Computed values

r²SCAN+U predicts that TiNiNa2O4 (P2/m) has a calculated smallest direct gap of 2.25 eV.
hybrid DFT (HSE06) predicts that PbB2O3F2 (P3) has a calculated smallest direct gap of 7.26 eV.
hybrid DFT (HSE06) predicts that RbCdAs (P-6m2) has a calculated smallest direct gap of 0.42 eV.
hybrid DFT (HSE06) predicts that PdNaKTe2 (Imm2) has a calculated smallest direct gap of 1.71 eV.
hybrid DFT (HSE06) gives LiSrAlAs2 (I-4m2) a calculated smallest direct gap of 1.54 eV.
hybrid DFT (HSE06) predicts that SbAsTe3 (R3c) has a calculated smallest direct gap of 1.35 eV.
hybrid DFT (HSE06) gives AlCd2CsTe4 (C222_1) a calculated smallest direct gap of 1.88 eV.
HSE06+D3 gives TcCdI2Cl4 (P-1) a calculated smallest direct gap of 1.10 eV and a mass density of 4.71 g/cm3.
hybrid DFT (HSE06) gives RuSiS (Pmn2_1) a calculated smallest direct gap of 1.70 eV.
hybrid DFT (HSE06) gives PtNa2H4 (P4/mmm) a calculated smallest direct gap of 0.82 eV.
hybrid DFT (HSE06) gives LiBO2 (Cmc2_1) a calculated smallest direct gap of 7.14 eV. In experiments on LiBO2 (P21/c), the optical gap is 7.56 eV (vacuum-UV transmission cutoff).
hybrid DFT (HSE06) gives BiAuNa2 (Cmcm) a calculated smallest direct gap of 0.68 eV and a calculated Eg^SOC of 0.37 eV.
r²SCAN+rVV10 gives CoPS (Pca2_1) a calculated smallest direct gap of 1.83 eV.
hybrid DFT (HSE06) gives AlCsH2 (Cmcm) a calculated smallest direct gap of 1.39 eV.
HSEsol predicts that LiSiP (Imm2) has a calculated smallest direct gap of 0.66 eV and a mass density of 2.09 g/cm3.
hybrid DFT (HSE06) predicts that NbTeSeBr2 (C2/m) has a calculated smallest direct gap of 1.46 eV and a calculated Eg^SOC of 1.20 eV.
r²SCAN0 predicts that BeLiF3 (C2/c) has a calculated smallest direct gap of 12.05 eV, a mass density of 2.60 g/cm3 and a formation energy ΔEcp relative to the most competing phases of 1 meV atom⁻¹.
hybrid DFT (HSE06) gives ordered Rb1.5K0.5S (P4_2/mcm) a calculated smallest direct gap of 2.99 eV.
r²SCAN+U gives Sn2PdFeO6 (Cmmm) a calculated smallest direct gap of 0.56 eV.
hybrid DFT (HSE06) gives MnCN2 (Pnnm) a calculated smallest direct gap of 3.85 eV.
hybrid DFT (HSE06) predicts that NaBe2(BO3)F2 (R32) has a calculated smallest direct gap of 8.38 eV.
DFT (PBE) gives Na4H4O3 (Pm) a calculated smallest direct gap of 3.51 eV.
hybrid DFT (HSE06) gives Mo2AcCsO8 (P-3m1) a calculated smallest direct gap of 5.99 eV and a mass density of 3.87 g/cm3.
hybrid DFT (HSE06) gives BaPdI4O12 (P1) a calculated smallest direct gap of 3.92 eV. In the lab, it shows a band gap of 1.97 eV (UV-vis diffuse reflectance).
hybrid DFT (HSE06) gives Ga2BaSiTe6 (P1) a calculated smallest direct gap of 2.10 eV.
hybrid DFT (HSE06) gives MnLiRbO2 (C2/m) a calculated smallest direct gap of 3.27 eV.
DFT (PBEsol) gives AgZnVO4 (Pc) a calculated smallest direct gap of 2.28 eV.
r²SCANh gives SrYCuH6 (I4mm) a calculated smallest direct gap of 0.48 eV and a mass density of 4.57 g/cm3.
r²SCAN+rVV10 gives CdCN2 (P-6m2) a calculated smallest direct gap of 1.75 eV.
hybrid DFT (HSE06) gives GeI4 (I-43m) a calculated smallest direct gap of 2.16 eV.
hybrid DFT (HSE06) gives CuAuBr4 (P1) a calculated smallest direct gap of 0.90 eV.
hybrid DFT (HSE06) gives W2NiO6 (P4_2/mnm) a calculated smallest direct gap of 1.74 eV.